DFT results

| Formula | Space group | System | Functional | Remark | Heat of formation [eV atom⁻¹] | experiment |
|---|---|---|---|---|---|---|
| HfSn | Pm-3m | - | WC | doubtful: it includes the strain energy of another functional's geometry | -0.15 | - |
| WReS4 | P-6m2 | - | rev-vdW-DF2 | - | -0.67 | - |
| trigonal NbTaTiC₃ | No. 164 | P3̄m1 ordering, 0% unlike pairs | PET-OMat-S (machine-learned potential) | - | -0.70 | - |
| kyanite (Al₂SiO₅) | - | - | GGA-PBE | - | -2.85 | formation enthalpy -2591.7 kJ/mol (kyanite, 298.15 K) |
| BiTaO4 | I41/amd | - | GGA-PBEsol | - | -2.15 | - |
| A15 triniobium tin | No. 223 | - | vdW-DF-cx | doubtful: it includes the strain energy of another functional's geometry | -0.17 | NbSn0.3333 (alloy, Pm-3n): formation enthalpy -21.59 kJ/mol (298 K, Knudsen effusion mass spectrometry at high temperature) |
| Ag2AuIn3Sn2 | Pm | - | TPSS | doubtful: it includes the strain energy of another functional's geometry | -0.02 | - |
| InAlO3 | R3c | - | GGA-PBE | - | -2.20 | - |
| trigonal ReMoS₃Se | No. 156 | - | rSCAN | doubtful: it includes the strain energy of another functional's geometry | -0.59 | - |
| trigonal LaZnKH₆ | No. 156 | - | MACE-MPA-0 (machine-learned potential) | - | -0.32 | - |
| trigonal VZr₂HfS₈ | No. 156 | - | LDA | doubtful: it includes the strain energy of another functional's geometry | -1.46 | - |
| trigonal ordered HfSe₁.₂Te₀.₈ | No. 156 | - | rev-vdW-DF2 | - | -1.13 | - |
| Pb2SSe | R-3m | - | optB88-vdW | - | -0.68 | - |
| HfZrTiN3 | P3m1 | - | PBE+D3(BJ) | - | -1.83 | - |
| Li2TaNbO6 | Pmm2 | - | SevenNet-l3i5 (machine-learned potential) | - | -2.53 | - |
| cubic ordered Ge₀.₅Si₀.₅O₂ | No. 216 | - | SevenNet-0+D3(BJ) (machine-learned potential) | - | -2.17 | - |
| trigonal PtPbS₄ | No. 164 | - | LDA+SOC | doubtful: it includes the strain energy of another functional's geometry | -0.27 | - |
| K2CuF4 | Fmmm | - | LDA | not the ground state | -2.59 | - |
| ordered AlTe₀.₅Se₀.₅ | - | 2D sheet | LDA | - | -0.50 | - |
| tetragonal SiS2 | I-42d | - | PET-OMAD-S+D3(BJ) (machine-learned potential) | - | -0.77 | SiS2 (Ibam): formation enthalpy -250.6 kJ/mol, or -0.8658 eV/atom (298 K) |
| trigonal AlGaPSb | No. 156 | - | GGA-PBEsol | - | -0.17 | - |
| AlB3N4 | Pmm2 | - | LDA | doubtful: it includes the strain energy of another functional's geometry | -1.15 | - |
| InBTeF4 | F-43m | - | r²SCAN | doubtful: it includes the strain energy of another functional's geometry | -2.10 | - |
| tetragonal yttrium oxyfluoride | No. 129 | - | GGA-PBEsol | - | -3.95 | YOF (R-3m): formation enthalpy -1235 kJ/mol (powder, 298 K, oxide melt drop solution calorimetry) |